Simulation summary

compound  symmetry  system  measured  method  remark  result
Rb5LiO6  Imm2  -  -  vdW-DF2  -  volume 22.3 Å³ per atom
K2AlH5  P4/mmm, #123  -  -  SCAN  -  theoretical band gap 2.69 eV
Sr2Cd3O5  Cmmm, #65  -  -  r2SCAN+rVV10  -  formation energy -1.79 eV per atom
zincblende ZnTe  -  strained +4.5% in shear between [001] and [110]  -  PBEsol  -  energy relative to the unstrained cell 5.705 meV/atom; shear stress 1.452 GPa
Tl2ThSnS4  P2/m, #10  -  -  HSE06  -  theoretical band gap 1.41 eV
Ba3Sr3As4P2  P-62m, #189  -  -  PET-OMAD-S (machine-learned potential)  -  bulk modulus 40 GPa
Co2AlSi2  P-3m1, #164  -  -  PBEsol+DMFT  -  largest lasting moment of a d shell in the paramagnet 0.021 μB; largest instantaneous moment of a d shell 1.285 μB; mass enhancement of the quasiparticles 1.184
Ti2Pt2GeSi  P-4m2  -1.2% biaxial strain in the (001) plane  -  LDA  -  theoretical smallest direct gap 0.820 eV
BiMoN3  Pmc21  -  -  r2SCAN  -  volume 14.3 Å³ per atom
CuAlSe2  P42/m  +0.75% biaxial strain in the (001) plane  -  HSE06  -  lowest optical phonon at the zone centre (negative if imaginary) 56.42 cm⁻¹
ordered Hg0.25Zn0.75Se  P-43m, #215  -  -  r2SCAN  -  formation energy -0.68 eV per atom
half-Heusler NbIrGe  F-43m, #216  -  -  r2SCAN  without LO-TO splitting  highest zone-center phonon frequency 220 cm⁻¹
Mn3Ir  Pm-3m, #221  -  Mn3Ir (L12 (AuCu3 type), Pm-3m): ordered moment = 2.6 μB (for Mn)  rMS-RPBEl  -  density of states within about 0.2 eV of the Fermi level 1.022 states/eV per atom; mean Fermi velocity 4.034 10⁵ m/s; spin polarisation near the Fermi level 4.01 %; largest spin moment on one atom 1.026 μB
Y3Au3Ag3AlGa2  Imm2, #44  -  -  HSE06  doubtful: the cell and its end members may not have kept one structure  energy of mixing from YAuAgAl and YAuAgGa in the F-43m structure -4.422 meV/atom
In2Ga3P3Se3  Pmm2, #25  -  -  MS0  -  volume 24.5 Å³ per atom
ordered Zn0.5Cd0.5O  I-42d, #122  external pressure of 12 GPa  -  GW (G0W0 from r2SCAN)  -  theoretical band gap 1.22 eV
Cu2HgGeS2Se2  C2, #5  -  -  r2SCAN  -  lattice constant a 12.11 Å; lattice constant b 5.641 Å; lattice constant c 5.654 Å; density 6.011 g/cm³; mean distance to the nearest neighbour 2.341 Å; β of the conventional cell 117.1 °
monoclinic InTaO4  -  -  bulk modulus = 179 GPa (wolframite)  PET-OMAD-S (machine-learned potential)  -  bulk modulus 175 GPa
CsNa2LaI6  R3  -  -  DD-RSH-CAM  -  theoretical band gap 5.75 eV
Rb3O4F  I4/mmm, #139  -  -  HSE06  -  theoretical band gap 0.00 eV
Ba  Im-3m  -  volume = 63.44 Å³/atom (300 K, diffraction)  PET-OMat-S (machine-learned potential)  -  volume 63.9 Å³ per atom
c-BAs  -  [110] axis strained by +1.6%, remaining dimensions unchanged  unstrained BAs (zincblende, F-43m): band gap = 1.82 eV  LDA  -  theoretical band gap 0.99 eV
Hf2NiAu  P4mm, #99  -  -  PBEsol  -  elastic constant C13 128.3 GPa; elastic constant C33 216.5 GPa; elastic constant C44 78.67 GPa; Drude plasma energy (mean over directions) 4.147 eV; Drude plasma energy (in the basal plane) 4.242 eV; Drude plasma energy (along c) 3.950 eV
Ti4GaSi  I422, #97  -  -  MACE-MPA-0 (machine-learned potential)  -  formation energy -0.47 eV per atom